DFT results

Formula & Symmetry & Functional & Remark & Formation enthalpy [eV per atom] & lab value \\
\hline
CsCl-type HgLi & Pm$\bar{3}$m & DFT (r2SCAN) & - & -0.4 & formation enthalpy -88 kJ/mol \\
HfTiCN & R3m & r2SCAN+SOC & doubtful: it includes the strain energy of another functional's geometry & -1.5 & - \\
Ni$_3$Co$_2$Si$_{10}$ & Immm & DFT (LDA) & - & -0.6 & - \\
ordered ZrSi$_{1.25}$Ge$_{0.75}$ & Cm & DFT-PBE & doubtful: it includes the strain energy of another functional's geometry & -0.6 & - \\
Ga$_3$In$_2$AlN$_6$ & Cm & MACE-MPA-0+D3(BJ) (machine-learned potential) & - & -0.6 & - \\
CoNi3Si8 & Pmmm & DFT (r2SCAN) & - & -0.4 & - \\
zinc-blende gallium nitride & F$\bar{4}$3m & PET-OMat-S (machine-learned potential) & - & -0.5 & GaN (P63mc): formation enthalpy -130 kJ/mol, or -0.67 eV per atom (a quantity whose measured values have been debated) \\
HfSiC2 & P3m1 & DFT-PBEsol & - & -0.1 & - \\
ordered CaTe$_{0.25}$Se$_{0.75}$ & Pm$\bar{3}$m & DFT-PBEsol & - & -1.9 & - \\
YAlO$_3$ (yttrium orthoaluminate) & R$\bar{3}$c & DFT-PBE & - & -3.3 & YAlO3 (perovskite, Pnma): formation enthalpy -1813.4 kJ/mol (298 K) \\
In5P4As & R3m & DFT-PBE & doubtful: it includes the strain energy of another functional's geometry & -0.2 & - \\
TiO$_2$ (titanium dioxide) & P3$_2$21 & DFT (LDA) & doubtful: it includes the strain energy of another functional's geometry & -3.2 & TiO2 (rutile, P42/mnm): formation enthalpy -225 kcal/mol (298 K) \\